Computed values

compound, space group, system, experiment, method, remark, mean atomic volume [Å3/atom]
hcp Ir, P63/mmc, "(0001) biaxial strain, ε = -3%", unstrained Ir (Fm-3m): volume = 14.15 Å³/atom (diffraction), DFT (PBEsol), -, 14
HgMg3SSeTe2, P3m1, -, -, DFT (PBEsol), -, 29
LaYAl2O6, R32, -1.2% biaxial strain in the (0001) plane, -, DFT (PBEsol), -, 10
CaO6Pt3, Cmmm, -, -, MACE-MPA-0 (machine-learned potential), -, 12
KO3Sb, Pnma, "(100) biaxial strain, ε = -2.4%", unstrained KO3Sb (R-3): volume = 15.11 Å³/atom (diffraction), DFT (PBEsol), -, 12
ZrSiO4, P21/m, -, ZrSiO4 (I41/amd): volume = 10.94 Å³/atom (diffraction), MACE-MPA-0 (machine-learned potential), -, 11
MoTiS4, P-3m1, -, -, PBE+D3(BJ), -, 18
ordered W0.75Mo0.25O3, I4mm, external pressure of 2 GPa, -, r2SCAN meta-GGA, -, 14
MgSr, Pm-3m, -, -, DFT (PBE), -, 37
GeS2, Pa-3, -, GeS2 (I-42d): volume = 22.88 Å³/atom (diffraction), optB88-vdW, -, 19
Hf4SiZn, I422, -, -, PET-OMAD-S (machine-learned potential), -, 19
TaW2, Fmmm, -, -, DFT (PBEsol), -, 16
TiNi3GeSi3, Pm, +4.5% biaxial strain in the (001) plane, -, PET-OMat-S (machine-learned potential), doubtful: it relaxed to a cell whose proportions differ from the given one's by over 8%, 14
GeSn2N4, P21/m, +2% uniaxial strain along [001], -, MACE-MPA-0 (machine-learned potential), -, 16
LaRu3SbSi, P-6m2, -, -, DFT (PBEsol), -, 18
ClMn2N, R-3m, -, -, r2SCAN meta-GGA, not the ground state; doubtful, 15